Formula & Symmetry & System & observed & Method & Remark & Result \\
\hline
orthorhombic Y$_2$TeO$_6$ & P2$_1$2$_1$2$_1$, No. 19 & - & - & Boltzmann equation in r2SCAN & - & fraction of the phonon thermal conductivity carried by interband tunneling at 300 K (r2SCAN BTE) 8.20 %; κ$_L$,max/κ$_L$,min at 300 K (r2SCAN, BTE) 1.11; r2SCAN phonon thermal conductivity κ$_{ph}$ in the direction of poorest heat conduction at 300 K 4.16 W m⁻¹ K⁻¹; r2SCAN Boltzmann-equation mean phonon linewidth relative to frequency at 300 K 1.57 %; average κ$_L$ at 300 K (BTE, r2SCAN) 4.34 W m⁻¹ K⁻¹ \\
cubic Ti$_3$Mn & Fm$\bar{3}$m, No. 225 & double counting: fixed, bands: r2scan, kelvin: 600 & - & r2SCAN+DMFT at 600 K with a fixed double counting & with mostly assumed scattering & paramagnetic DMFT electronic thermal conductivity at 600 K 39.6 W m⁻¹ K⁻¹ \\
trigonal MgHf$_3$Co$_8$ & P3m1, No. 156 & - & - & r2SCAN & - & mass density 10.58 g/cm^3; E$_{compound}$ − E$_{competing}$ phases 26 meV per atom; cohesion energy 5.09 eV/atom; density of states at the Fermi level 1.02 per eV per atom \\
trigonal K$_3$V$_5$O$_{14}$ (potassium pentavanadate) & P31m, No. 157 & - & - & HSE06, on the structure from r2SCANh, of the electrons alone, at long wavelengths & - & index of refraction calculated with HSE06 1.921; Δn (HSE06) 0.394 \\
orthorhombic Ta$_2$NbPt$_3$ & Pmma, No. 51 & - & - & r2SCAN & - & G 125 GPa; Young's modulus 323 GPa \\
monoclinic CaFeF$_5$ & P2$_1$/c, No. 14 & - & volume = 14.11 Å³/atom (diffraction) & r2SCAN+U & - & atomic volume 14.2 Å³/atom \\
rock-salt ZrC & Fm-3m & - & bulk modulus = 209 GPa (ultrasonic) & a learned potential, Reuss's bound at 300 K, on a structure that the potential relaxed and DFT didn't & - & Reuss-averaged bulk modulus B$_R$ at 300 K (ML potential) 232.6 GPa \\
polar Dion–Jacobson phase CsNdNb$_2$O$_7$ & - & - & CsNdNb2O7 (phase not stated): band gap = 3.64 eV (powder) & r2SCAN & 4f levels left out & computed bandgap energy 3.01 eV \\
orthorhombic BaTeS$_3$ & Pnma, No. 62 & temperature: 300 & - & Boltzmann equation in PBEsol & - & mean κ$_L$ at 300 K (BTE, PBEsol) 0.62 W m⁻¹ K⁻¹; lowest directional κ$_L$ at 300 K from the PBEsol phonon Boltzmann transport equation 0.55 W m⁻¹ K⁻¹; ratio of highest to lowest directional lattice thermal conductivity at 300 K from the Boltzmann transport equation with PBEsol 1.37; average fractional linewidth Γ/ω at T = 300 K from the phonon BTE with PBEsol force constants 7.98 %; coherence fraction κ$_C$/κ$_L$ at 300 K (PBEsol, BTE) 28.40 % \\
FeF3 & Fd-3m & - & FeF3 (R-3c): formation enthalpy = -1020 kJ/mol, or -2.63 eV/atom & r2SCAN+U & - & formation enthalpy -2.61 eV/atom \\
monoclinic Bi$_2$MnS$_4$ & C2/m, No. 12 & - & - & r2SCAN+rVV10 & - & maximum on-site magnetic moment 4.33 μ_B; saturation magnetization 0.00 T; ferromagnetic stabilization energy relative to the lowest competing magnetic order -16 meV per magnetic atom \\
monoclinic Bi$_2$O$_2$(SO$_4$) & C2/c, No. 15 & - & - & Boltzmann equation in r2SCAN & - & fraction of the phonon thermal conductivity carried by interband tunneling at 300 K (r2SCAN BTE) 35.74 %; κ$_L$,max/κ$_L$,min at 300 K (r2SCAN, BTE) 1.97; lattice thermal conductivity along the least conductive direction at 300 K (BTE, r2SCAN) 0.88 W m⁻¹ K⁻¹; r2SCAN Boltzmann-equation mean phonon linewidth relative to frequency at 300 K 6.76 %; r2SCAN direction-averaged lattice thermal conductivity κ$_L$ at 300 K 1.28 W m⁻¹ K⁻¹ \\
tetragonal PtSe & P4$_2$/mmc, No. 131 & - & - & Boltzmann equation in r2SCAN & - & fraction of the phonon thermal conductivity carried by interband tunneling at 300 K (r2SCAN BTE) 0.20 %; κ$_L$,max/κ$_L$,min at 300 K (r2SCAN, BTE) 1.15; lattice thermal conductivity along the least conductive direction at 300 K (BTE, r2SCAN) 34.49 W m⁻¹ K⁻¹; mean fractional phonon linewidth ⟨Γ/ω⟩ at T = 300 K from r²SCAN 0.3 %; r2SCAN direction-averaged lattice thermal conductivity κ$_L$ at 300 K 37.91 W m⁻¹ K⁻¹ \\
monoclinic Ca$_2$Ti$_3$O$_8$ & C2/m, No. 12 & - & - & HSE06 & - & computed bandgap energy 4.42 eV \\
Sr2Ga2O5 & Pbca & - & - & HSE06 & - & computed bandgap energy 4.83 eV \\
AgMgGaTe3 & C2221 & (100) surface & - & r2SCAN+rVV10 & - & surface energy σ 0.48 J/m^2 \\